Calculated properties

## BaSrCa2As2O (I4mm)
HSE06 results
ρ<sub>calc</sub>: 4.320 g/cm³
average nearest-neighbor distance: 2.708 Å
length of lattice vector a: 4.667 Å
lattice constant c: 16.62 Å
average of the 9 shortest interatomic distances from the As site: 3.277 Å

## Hf<sub>3</sub>Cu (Pm-3m)
r2SCAN results
ρ<sub>calc</sub>: 12.98 g/cm³
average nearest-neighbor distance: 3.003 Å
length of lattice vector a: 4.247 Å
average of the 12 shortest interatomic distances from the Hf site: 3.003 Å

## PtRh<sub>3</sub>Cu<sub>2</sub>Al<sub>10</sub> (Amm2)
r2SCAN results
ρ<sub>calc</sub>: 6.723 g/cm³
average nearest-neighbor distance: 2.548 Å
length of lattice vector a: 5.877 Å
b-axis length: 6.812 Å
lattice constant c: 11.11 Å
average of the 12 shortest interatomic distances from the Rh site: 2.708 Å

## Ag2SnGeSi2P6 (P1), P1 order with 57% unlike pairs
r2SCAN results
ρ<sub>calc</sub>: 4.281 g/cm³
average nearest-neighbor distance: 2.313 Å
length of lattice vector a: 6.849 Å
b-axis length: 8.627 Å
lattice constant c: 8.635 Å

## Au<sub>4</sub>Sn<sub>2</sub>BiSb (P2)
PBEsol results
ρ<sub>calc</sub>: 12.16 g/cm³
average nearest-neighbor distance: 2.811 Å
length of lattice vector a: 6.844 Å
b-axis length: 8.223 Å
lattice constant c: 7.008 Å
angle between the a and c axes of the conventional cell: 110.2 deg

## ordered Mg<sub>0.4</sub>Hg<sub>0.6</sub>Se<sub>0.8</sub>Te<sub>0.2</sub> (Imm2)
HSE06 results
ρ<sub>calc</sub>: 6.165 g/cm³
average nearest-neighbor distance: 2.652 Å
length of lattice vector a: 4.384 Å
b-axis length: 4.391 Å
lattice constant c: 30.61 Å
average of the 4 shortest interatomic distances from the Hg site: 2.702 Å

## Cu<sub>2</sub>GeO<sub>3</sub> (Cm)
PBEsol results
ρ<sub>calc</sub>: 6.074 g/cm³
average nearest-neighbor distance: 1.841 Å
length of lattice vector a: 5.398 Å
b-axis length: 9.939 Å
lattice constant c: 5.299 Å
angle between the a and c axes of the conventional cell: 107.6 deg

## Sr<sub>2</sub>CoAl (R3m)
r2SCAN results
ρ<sub>calc</sub>: 3.393 g/cm³
average nearest-neighbor distance: 2.838 Å
length of lattice vector a: 4.195 Å
lattice constant c: 25.16 Å
average of the 3 shortest interatomic distances from the Co site: 2.422 Å

## demicheleite-(Cl) (bismuth sulfochloride)
r²SCAN+D3(BJ) results
ρ<sub>calc</sub>: 5.944 g/cm³
average nearest-neighbor distance: 2.712 Å
length of lattice vector a: 7.807 Å
b-axis length: 3.989 Å
lattice constant c: 9.922 Å
average of the 2 shortest interatomic distances from the Cl site: 2.908 Å
measured: density 6.04 g/cm³ (298 K, X-ray), a = 7.751, b = 3.995, c = 9.992 Å (diffraction, on the paper's own axes)

## TeO<sub>2</sub> (tellurium dioxide) (Ima2)
HSE06+D3 results
ρ<sub>calc</sub>: 5.278 g/cm³
average nearest-neighbor distance: 1.868 Å
length of lattice vector a: 6.864 Å
b-axis length: 13.08 Å
lattice constant c: 4.475 Å
average of the 3 shortest interatomic distances from the Te site: 1.935 Å
measured: TeO2 (tetragonal, P41212): density 5.99 g/cm³ (298 K, X-ray density)

## InGaAlSb3 (P1), P1 order
PBEsol results
ρ<sub>calc</sub>: 6.001 g/cm³
average nearest-neighbor distance: 2.737 Å
lattice constant c: 10.78 Å

## YIn<sub>2</sub>BiTe<sub>4</sub> (P2/m)
r2SCAN results
ρ<sub>calc</sub>: 6.284 g/cm³
average nearest-neighbor distance: 3.184 Å
length of lattice vector a: 7.816 Å
b-axis length: 4.478 Å
lattice constant c: 8.251 Å
angle between the a and c axes of the conventional cell: 108.2 deg

## Fe<sub>3</sub>Pd<sub>3</sub>Mn<sub>2</sub> (Pmmm)
PBEsol results
remark: not the ground state
ρ<sub>calc</sub>: 9.342 g/cm³
average nearest-neighbor distance: 2.600 Å
length of lattice vector a: 3.588 Å
b-axis length: 3.763 Å
lattice constant c: 7.856 Å
average of the 12 shortest interatomic distances from the Mn site: 2.660 Å

## NaP<sub>3</sub>O<sub>4</sub>Br<sub>2</sub> (Amm2)
HSE06 results
ρ<sub>calc</sub>: 3.788 g/cm³
average nearest-neighbor distance: 2.111 Å
length of lattice vector a: 4.828 Å
b-axis length: 4.895 Å
lattice constant c: 12.60 Å
average of the 4 shortest interatomic distances from the P site: 1.882 Å

## CoAl6 (R-3m), spins alternating (0001) planes
PBEsol results
ρ<sub>calc</sub>: 3.508 g/cm³
average nearest-neighbor distance: 2.648 Å

## BiSbSe<sub>3</sub> (P2<sub>1</sub>/m)
r2SCAN results
ρ<sub>calc</sub>: 6.142 g/cm³
average nearest-neighbor distance: 2.784 Å
length of lattice vector a: 7.021 Å
b-axis length: 4.089 Å
lattice constant c: 10.82 Å
angle between the a and c axes of the conventional cell: 98.85 deg